Simulation summary

V7W (R-3m), (10-11) surface by r2SCAN → work function 3.66 eV
CsCl-type NiAl, (211) surface plane, spin polarization neglected by r2SCAN → work function 4.68 eV [experiment: NiAl (CsCl structure (B2), Pm-3m): work function = 4.81 eV ((110) face, photoemission low-energy cutoff)]